Simulation summary

[DD-r²SCANH] trigonal Bi₂Cs₃Cl₉: calculated E_gap = 5.27 eV; vs observed: Bi2Cs3Cl9 (Pnma): optical gap 3.28 eV (the energy of the exciton peak, at room temperature, by spectroscopic ellipsometry, on a single crystal)
[DFT-LDA] Pb₂SnSiO₈ [C2/m]: volume = 11.5 Å³/atom
[r2SCAN meta-GGA] Ta2S5 [Cmmm]: mass density = 5.041 g cm⁻³, avg. NN distance r_NN = 2.382 Å, a-axis lattice constant = 4.884 Å, b lattice parameter = 14.86 Å, length of lattice vector c = 4.740 Å, average S-site bond length (first coordination sphere) = 2.420 Å
[DFT (PBEsol)] Ba2H3Br [P-3m1] (remark: without LO-TO splitting): highest phonon wavenumber at q = 0 (without LO–TO splitting) = 900 cm⁻¹